DFT results

Task: estimate the DFT-r2SCAN result for ZrNb (P4/nmm).
Answer: ρ 7.43 g/cc, E_coh 6.01 eV per atom and DOS at the Fermi level 1.384 per eV per atom

Task: estimate the DFT-r2SCAN result for monoclinic Zr3AsSe3 (Cm).
Answer: average volume per atom 23 Å^3/atom

Q: What does DFT-HSE06 give for rhombohedral SbCN3 (R-3c)?
A: The E_form is 0.4 eV per atom.

Q: What does vdW-DF3-opt2 give for rhombohedral GaGe4SCl (R3m)?
A: The average volume per atom is 24 Å^3/atom.

Task: estimate the DFT-HSE06 result for hexagonal MgTe (P6_3/mmc).
Answer: calculated Eg 1.3 eV
Experiment gives MgTe (phase not stated) a band gap of 3.49 eV.

Q: What does DFT-r2SCAN give for SrZnGa (P-6m2)?
A: The E_form is -0.4 eV per atom.

Q: What does DFT-r2SCAN give for rhombohedral AgSbP2S6 (R-3)?
A: The ρ is 3.37 g/cc, the E_hull (compound itself excluded from the hull) is 5 meV atom⁻¹ and the E_coh is 3.28 eV per atom.

Q: What does r2SCAN with independent particles and HSE06's gap, where absorption reaches 1 per μm give for MgSn2WO6 (R3) (remark: by direct transitions alone, 0.74 eV above the indirect gap)?
A: The absorption onset (α = 1 μm⁻¹) is 2.76 eV.

Q: What does DFT-r2SCAN give for tetragonal KNa2BeF5 (I4/mcm)?
A: The calculated direct gap Eg^dir is 7.13 eV.

Q: What does r2SCAN+rVV10 give for orthorhombic Li2ZnBr4 (Pmn2_1)?
A: The hydrostatic charge constant (dh) is 1.5 pC/N, the minimum principal piezoelectric strain coefficient for a field along the polar axis is -10.2 pC/N, the highest piezoelectric charge constant in shear is 20.0 pC/N and the highest piezoelectric coupling k² for thickness-shear vibration is 6.7 %.

Task: estimate the DFT-r2SCAN result for hexagonal HfRhGe (P-62m).
Answer: Allen–Dynes logarithmic average frequency 10.7 meV, r2SCAN London penetration depth λL in the clean limit 90 nm, coherence length ξ of the defect-free superconductor calculated with the r2SCAN functional 73 nm, relative width of the superconducting gap distribution on the Fermi surface (r2SCAN functional) 84 % and λep⟨(ħω)²⟩ with the r²SCAN functional 139 meV²

Task: estimate the DFT-HSE06 result for AsOBr (Pbcm).
Answer: calculated Eg 3.3 eV

Task: estimate the DFT-PBEsol result for tetragonal Ba2Ru2AuB2 (I4/mmm).
Answer: electrical resistivity of a square nanowire 8 nm wide at 300 K 73.3 μΩ cm

Task: estimate the DFT-HSE06 result for tetragonal Rb4BaAs2Se (I4/mcm).
Answer: calculated Eg 1.1 eV

Task: estimate the DFT-r2SCAN result for tetragonal BaAl4 (I4/mmm).
Answer: ρ 3.45 g/cc, E_hull (compound itself excluded from the hull) -106 meV atom⁻¹, E_coh 3.56 eV per atom and DOS at the Fermi level 0.23 per eV per atom
Measurements on BaAl4 (I4/mmm) find a density of 3.54 g/cm³ (X-ray density).

Task: estimate the DFT-r2SCAN result for orthorhombic KLiO (Cmce).
Answer: ρ 2.17 g/cc, E_hull (compound itself excluded from the hull) 204 meV atom⁻¹ and E_coh 3.13 eV per atom

Q: What does DFT-HSE06 give for monoclinic KNaTi2O5 (Cm)?
A: The calculated Eg is 5.1 eV.

Q: What does DFT-r2SCAN give for tetragonal CuAlTe2 (P-4m2)?
A: The calculated direct gap Eg^dir is 1.14 eV.
Measurements on CuAlTe2 (I-42d) find a band gap of 2.06 eV.

Q: What does DFT-r2SCAN give for hexagonal NaMgBi (P6_3mc)?
A: The average volume per atom is 28 Å^3/atom.

Q: What does r2SCAN+U give for Li3UO4 (C2/m)?
A: The E_form is -2.8 eV per atom.

Q: What does DFT-r2SCAN give for Sr4Sb2O (I4mm)?
A: The optical permittivity ε_opt is 7.15, the wavenumber of the lowest optical phonon at the Γ point is 46 cm^-1, the frequency of the highest optical mode at the Γ point (LO–TO splitting included) is 337 cm^-1 and the average frequency ω_avg of the polar lattice vibrations is 57 cm^-1.

Q: What does rev-vdW-DF2 give for monoclinic AsSCl (P2_1/c)?
A: The E_form is -0.5 eV per atom.

Q: What does vdW-DF-cx give for tetragonal AgBr (P4/nmm)?
A: The ρ is 6.61 g/cc.
As measured, AgBr (Fm-3m) has a density of 6.47 g/cm³ (single crystal, 293 K).

Task: estimate the DFT-r2SCAN result for ZrF4 (P21/c).
Answer: average volume per atom 12 Å^3/atom
As measured, ZrF4 (P42/m) has a volume of 12.04 Å³/atom (293 K, diffraction).